DFT results

NaPF6 (space group Fm-3m) by PET-OMAD-S (machine-learned potential) -> GH 9.48 GPa, Young's modulus E in the Hill approximation 24.94 GPa, C11 55.64 GPa, C12 5.80 GPa, C44 4.30 GPa, Poisson's ratio νH in the Hill approximation 0.315
Li3Au (space group Fm-3m) by PET-OMAD-S (machine-learned potential) -> GH 12.13 GPa, Young's modulus E in the Hill approximation 32.80 GPa, C11 40.55 GPa, C12 35.14 GPa, C44 28.75 GPa, Poisson's ratio νH in the Hill approximation 0.352
MoIrSiGe (space group Pmm2) by PET-OMat-S (machine-learned potential) -> GH 59.93 GPa, Young's modulus E in the Hill approximation 164.1 GPa, Poisson's ratio νH in the Hill approximation 0.369, vL (polycrystal) 5.060 km s⁻¹, polycrystalline shear wave velocity 2.304 km s⁻¹, θD^el 318.6 K
rutile (titanium dioxide) by GGA-PBE -> GH 109.4 GPa, Young's modulus E in the Hill approximation 279.2 GPa, C11 258.2 GPa, C12 168.6 GPa, C13 148.3 GPa; vs experiment: shear modulus 115 GPa (rutile, isotropic average), Young's modulus 293 GPa (rutile), C11 271.43 GPa (rutile, single crystal, 298 K), C12 173.3 GPa (rutile, single crystal), C13 149.57 GPa (rutile, single crystal, 298 K)
Sc2GaAlO6 (space group R3), on the lattice of Sc2InAlO6 by r²SCAN -> GH 66.26 GPa, Young's modulus E in the Hill approximation 169.1 GPa, C11 276.3 GPa, C12 115.7 GPa, C13 43.87 GPa
CuPt-ordered In2PAs (space group R3m) by GFN1-xTB (tight binding) -> GH 19.45 GPa, Young's modulus E in the Hill approximation 52.68 GPa, C11 90.34 GPa, C12 47.69 GPa, C13 42.47 GPa, C33 95.70 GPa
In3NPAs (space group Imm2) by PET-MAD-S 1.6 (machine-learned potential) -> GH 33.57 GPa, Young's modulus E in the Hill approximation 88.18 GPa, Poisson's ratio νH in the Hill approximation 0.313, theoretical Vickers hardness (Hv, empirical model) 5.069 GPa, vL (polycrystal) 4.664 km s⁻¹, polycrystalline shear wave velocity 2.432 km s⁻¹
Ta5Co11 (space group P4mm) by MACE-MPA-0 (machine-learned potential) -> GH 78.12 GPa, Young's modulus E in the Hill approximation 208.6 GPa, C11 278.1 GPa, C12 180.2 GPa, C13 179.8 GPa, C33 261.0 GPa
ScSi2TaO8 (space group I-4m2) by GGA-PBEsol -> GH 111.0 GPa, Young's modulus E in the Hill approximation 287.3 GPa, C11 423.6 GPa, C12 80.87 GPa, C13 153.5 GPa
Li2CuTeS3I (space group Cm) by PET-MAD-S 1.6 (machine-learned potential) -> GH 9.61 GPa, Young's modulus E in the Hill approximation 26.00 GPa
ZnSe (zinc selenide) by GGA-PBE -> GH 26.90 GPa, Young's modulus E in the Hill approximation 69.71 GPa, C11 79.70 GPa, C12 45.58 GPa, C44 36.50 GPa; vs experiment: shear modulus 29.1 GPa, Young's modulus 67 GPa (zincblende), C11 85.9 GPa (zinc blende), C12 48.81 GPa (cubic, single crystal, 298 K, constant E), C44 39.6 GPa (single crystal, 298 K)
ReO3-type tungsten(VI) oxide by GGA-PBEsol -> GH 131.4 GPa, Young's modulus E in the Hill approximation 335.4 GPa, C11 656.9 GPa, C12 46.04 GPa, C44 68.65 GPa
K6TaNbSe8 (space group R3) by PET-MAD-S 1.6 (machine-learned potential) -> GH 6.74 GPa, Young's modulus E in the Hill approximation 17.88 GPa, C11 24.62 GPa, C12 15.13 GPa, C13 11.78 GPa, C33 28.66 GPa
CdHg4ZnSe6 (space group Cm), on the lattice of CdHg4ZnS6 by Stillinger-Weber (force field) -> GH 22.37 GPa, Young's modulus E in the Hill approximation 61.16 GPa, Poisson's ratio νH in the Hill approximation 0.367, vL (polycrystal) 3.572 km s⁻¹, polycrystalline shear wave velocity 1.639 km s⁻¹, θD^el 190.2 K
CsKTe (space group F-43m) by GGA-PBEsol -> GH 4.46 GPa, Young's modulus E in the Hill approximation 11.97 GPa, C11 20.32 GPa, C12 8.59 GPa, C44 3.72 GPa
Cu (space group Fm-3m) by EAM (force field) -> GH 47.97 GPa, Young's modulus E in the Hill approximation 129.0 GPa, C11 170.0 GPa, C12 121.8 GPa, C44 75.82 GPa, Poisson's ratio νH in the Hill approximation 0.344; vs experiment: shear modulus 46.4 GPa (fcc), Young's modulus 120 GPa (fcc), C11 168 GPa (fcc, single crystal, 298 K), C12 121.4 GPa (cubic, single crystal, 298 K), C44 75.4 GPa (at room temperature, by averaging published measurements, on single crystals), Poisson's ratio 0.343 (rolled)
BaPbSn2O6 (space group Pmm2) by MACE-MPA-0 (machine-learned potential) -> GH 73.35 GPa, Young's modulus E in the Hill approximation 182.6 GPa, Poisson's ratio νH in the Hill approximation 0.244, vL (polycrystal) 5.290 km s⁻¹, polycrystalline shear wave velocity 3.077 km s⁻¹, θD^el 416.5 K
Rh4SnAs (space group R-3m) by PET-OMat-S (machine-learned potential) -> GH 40.35 GPa, Young's modulus E in the Hill approximation 111.9 GPa, C11 207.6 GPa, C12 141.8 GPa, C13 143.1 GPa, C33 210.2 GPa
IrPtNi6Si8 (space group Pm) by MACE-MPA-0 (machine-learned potential) -> GH 72.82 GPa, Young's modulus E in the Hill approximation 190.9 GPa
TiSiO4 (titanium orthosilicate) (space group Cmmm) by PET-OMat-S (machine-learned potential) -> GH 143.3 GPa, Young's modulus E in the Hill approximation 358.5 GPa
VAl2Ge (space group P4/mmm) by SevenNet-l3i5 (machine-learned potential) -> GH 22.05 GPa, Young's modulus E in the Hill approximation 62.17 GPa, C11 144.0 GPa, C12 93.37 GPa, C13 104.7 GPa, C33 142.8 GPa
HgZn3Te4 (space group Cm) by Stillinger-Weber (force field) -> GH 19.81 GPa, Young's modulus E in the Hill approximation 52.81 GPa, Poisson's ratio νH in the Hill approximation 0.333, vL (polycrystal) 3.527 km s⁻¹, polycrystalline shear wave velocity 1.765 km s⁻¹, θD^el 190.6 K
Fe4PtNi3 (space group C2/m) by PET-OMat-S (machine-learned potential) -> GH 89.38 GPa, Young's modulus E in the Hill approximation 228.4 GPa
LiBaCl3 (space group Pm-3m) by PBE+D4 -> GH 22.32 GPa, Young's modulus E in the Hill approximation 55.67 GPa, C11 67.89 GPa, C12 21.08 GPa, C44 21.62 GPa
Al3Sb2P (space group I-4m2) by GGA-PBE -> GH 33.02 GPa, Young's modulus E in the Hill approximation 83.24 GPa, C11 109.3 GPa, C12 23.53 GPa, C13 42.31 GPa
CaRuO2Se (space group P4/mmm) by SevenNet-l3i5 (machine-learned potential) -> GH 32.73 GPa, Young's modulus E in the Hill approximation 88.72 GPa, C11 231.8 GPa, C12 139.6 GPa, C13 29.94 GPa, C33 137.5 GPa
SnSrTi2O6 (space group P4/mmm) by GGA-PBE -> GH 96.12 GPa, Young's modulus E in the Hill approximation 243.3 GPa, C11 300.9 GPa, C12 108.8 GPa, C13 109.3 GPa
GaAlP2 (space group P3m1) by MACE-MPA-0+D3(BJ) (machine-learned potential) -> GH 42.97 GPa, Young's modulus E in the Hill approximation 111.7 GPa, C11 154.1 GPa, C12 71.95 GPa, C13 48.80 GPa, C33 192.8 GPa
Na2ZrWS4 (space group P-6m2) by PET-OMAD-S (machine-learned potential) -> GH 35.96 GPa, Young's modulus E in the Hill approximation 91.70 GPa, C11 129.8 GPa, C12 54.92 GPa, C13 36.74 GPa, C33 102.8 GPa
Au4Al5Zn3 (space group P-42m) by PET-OMat-S (machine-learned potential) -> GH 7.96 GPa, Young's modulus E in the Hill approximation 23.18 GPa, C11 94.13 GPa, C12 84.60 GPa, C13 80.92 GPa, C33 97.83 GPa
In2GaSb3 (space group I-4m2) by PET-OMAD-S (machine-learned potential) -> GH 22.11 GPa, Young's modulus E in the Hill approximation 56.84 GPa, C11 77.56 GPa, C12 20.98 GPa, C13 34.73 GPa, C33 61.62 GPa
Lu2CaS4 (space group Fd-3m) by GGA-PBE -> GH 15.73 GPa, Young's modulus E in the Hill approximation 43.46 GPa, C11 70.93 GPa, C12 56.19 GPa, C44 25.97 GPa